Calculated properties

crystal, symmetry, case, experiment, functional, remark, result
ordered Ta0.5Nb2.5Fe, I4/mmm, -, -, HSE06, -, calculated band gap 0.0 eV
Ag1 Au1 Ga4 In2 La2, C2, "(001) biaxial strain, ε = +1.6%", -, PBEsol, without LO-TO splitting, top optical phonon 223 cm-1
Nb4 Ni1 Ru5 Ti2, I4/mmm, -, -, BEEF-vdW, -, energy of formation -0.4 eV/atom
Pt3 Sn1 Te8, C2/m, -, -, OFR2, -, calculated band gap 0.0 eV
PtIr2Cu3, P-6m2, -, -, MACE-MPA-0 (machine-learned potential), -, volume 14 Å³/atom
ZrAuGa, F-43m, -, -, WC, -, energy of formation -0.6 eV/atom
MgHg4S4Se, R3m, -1.6% biaxial strain in the (0001) plane, -, CHGNet 0.3.0 (machine-learned potential), without LO-TO splitting, top optical phonon 318 cm-1
ordered AgBr1.5Cl0.5, Pm, -, -, rVV10+SOC, -, density of states within about 0.2 eV of the Fermi level 0.689 states/eV per atom
Pd3 Ta1, P63/mmc, -, Pd3 Ta1 (I4/mmm): formation enthalpy = -144.4 kJ/mol (direct synthesis calorimetry at 1473 K), HSE06, doubtful: it includes the strain energy of another functional's geometry, energy of formation -0.6 eV/atom
Al1 Ga2 P1 Sb2, P3m1, "(10-10) biaxial strain, ε = +2%", -, PET-OMat-S (machine-learned potential), -, lowest optical phonon at the zone centre (negative if imaginary) 44.62 cm⁻¹
ordered Sn0.5Ge0.25Si0.25, R3m, -, -, PBEsol, -, energy of formation 0.1 eV/atom
Sr2CaAu3Si6, C2/m, -, -, r2SCAN, -, calculated band gap 0.0 eV
Ag4 Cl2 Cu1 N1, Immm, -, -, BEEF-vdW, -, energy of formation 0.0 eV/atom
Ca2AsCl, P4/mmm, -, -, MS0, -, energy of formation -1.7 eV/atom
zirconium monosulfide (ZrS), P4/nmm, "(110) biaxial strain, ε = -0.8%", -, optB88-vdW, -, "density of states within about 0.2 eV of the Fermi level 0.695 states/eV per atom; energy relative to the unstrained cell 2.338 meV/atom; mean in-plane stress, positive in tension -2.579 GPa"
Al2 Bi1 Ga2 P3, P3m1, -, -, HSE06, -, bulk modulus 73 GPa
Sc3GaN, Pm-3m, -, -, r2SCAN, -, electron-phonon coupling constant λ 0.190; electrons' mean free path at 300 K 9.145 nm
Br3 Ca3 Sb1, Pm-3m, -, -, DD-r2SCANH, -, calculated smallest direct gap 3.071 eV
B2 PdCu, Pm-3m, "(111) biaxial strain, ε = -0.5%", -, r2SCAN, -, "density of states within about 0.2 eV of the Fermi level 0.813 states/eV per atom; mean Fermi velocity 3.468 10⁵ m/s; energy relative to the unstrained cell 0.691 meV/atom; mean in-plane stress, positive in tension -1.706 GPa"
Ga2STe2, Imm2, at 6 GPa, -, r2SCAN+D4, -, volume 25 Å³/atom
CdZn3SeTe3, Amm2, -0.5% biaxial strain in the (010) plane, -, r2SCAN, -, lattice constant a 4.309 Å; lattice constant b 8.664 Å; lattice constant c 12.19 Å; density 5.622 g/cm³; mean distance to the nearest neighbour 2.575 Å; shortest distance from Cd to its first shell of neighbours 2.656 Å
Al1 As2 Y1, P3m1, -, -, LDA, -, hole mass (harmonic mean over directions) 1.235 m_e
Ga1 Ni4 Ti1, Cmmm, -, -, SevenNet-0 (machine-learned potential), without LO-TO splitting, top optical phonon 431 cm-1
ordered Ta0.5Nb0.5As0.5P0.5, Pc, "(010) biaxial strain, ε = +1.5%", -, PBEsol, -, "energy relative to the unstrained cell 9.891 meV/atom; mean in-plane stress, positive in tension 6.273 GPa"
Al3 N2 P1, P3m1, under +3% shear between [0001] and [11-20], -, r2SCAN, without LO-TO splitting, top optical phonon 785 cm-1
Ru1 Ti2 V2, R-3m, -, -, MACE-MPA-0 (machine-learned potential), -, energy of formation -0.2 eV/atom
Mg2 Pd3 Sb1, P-3m1, "(0001) biaxial strain, ε = +1.2%", -, PET-MAD-S 1.6 (machine-learned potential), -, "energy relative to the unstrained cell 2.708 meV/atom; mean in-plane stress, positive in tension 2.139 GPa"
InGa3AlP5, R3m, -, -, PBEsol, without LO-TO splitting, top optical phonon 444 cm-1
AgCr2BiF8, I422, -, -, r2SCAN, -, largest spin moment on one atom 3.258 μB
Ru1 Te1 Zr1, F-43m, "ε_[111] = +0.8%, uniaxial", -, r2SCAN, -, volume 21 Å³/atom
Ag1 O1 Te1, P1, "(001) biaxial strain, ε = -2%", -, r2SCAN, -, volume 20 Å³/atom
GaBAs2, P-4m2, at 9 GPa, -, PET-OMAD-S+D3(BJ) (machine-learned potential), -, mean lattice thermal conductivity at 300 K 57.87 W/(m K); lattice thermal conductivity across the c axis at 300 K 64.69 W/(m K); lattice thermal conductivity along the c axis at 300 K 44.23 W/(m K); mean lattice thermal conductivity at 300 K with a single isotope of each element 59.93 W/(m K)